Computed values

vdW-DF3-opt2 predicts that trigonal Tl5O2 (space group P-3m1, No. 164) has a formation energy of -0.5 eV per atom.

HSE06+D3 gives matlockite-type BiOI a formation energy of -1.0 eV per atom.

r2SCAN meta-GGA gives orthorhombic Y3Co3Si7 (space group Amm2, No. 38) a formation energy of -0.7 eV per atom.

r2SCAN meta-GGA gives triclinic Ca5(AsO4)3F (space group P-1, No. 2) a formation energy of -2.6 eV per atom.

When LiClO4 (Pnma) is measured, the formation enthalpy is -381 kJ/mol (298.15 K). HSE06 hybrid DFT gives LiClO4 (space group Pnma) a formation energy of -0.6 eV per atom.

r2SCAN meta-GGA gives tetragonal Mg3Rh4As (space group P4/mmm, No. 123) a formation energy of -0.6 eV per atom.

r2SCAN meta-GGA gives orthorhombic Ba2HfO4 (space group Pnma, No. 62) a formation energy of -3.3 eV per atom.

r2SCAN meta-GGA predicts that cubic Fe2NiSi (space group F-43m, No. 216) has a formation energy of -0.3 eV per atom.

r2SCAN meta-GGA gives Mg2RhH7 (space group R-3m) a formation energy of -0.3 eV per atom.

r²SCAN+rVV10 predicts that trigonal Bi2MgI2 (space group P-3m1, No. 164) has a formation energy of -0.7 eV per atom.

BEEF-vdW predicts that hexagonal BaAgP (space group P63/mmc, No. 194) has a formation energy of -0.8 eV per atom.

r²SCAN+rVV10 predicts that orthorhombic Cs2GeCl4 (space group Fmm2, No. 42) has a formation energy of -1.8 eV per atom.

r²SCAN+rVV10 gives monoclinic RbGeBrCl2 (space group P21/m, No. 11) a formation energy of -1.4 eV per atom.

r2SCAN meta-GGA gives tetragonal LaCd2SbO6 (space group P42/n, No. 86) a formation energy of -2.1 eV per atom.

Experiment gives Na2S (Fm-3m) a formation enthalpy of -365 kJ/mol (298 K, thermochemical tables). DFT (PBE) predicts that hexagonal Na2S (space group P-62m, No. 189) has a formation energy of -1.0 eV per atom.

r²SCAN+rVV10 gives rhombohedral Sr5Ag6Te2 (space group R-3m, No. 166) a formation energy of -0.8 eV per atom.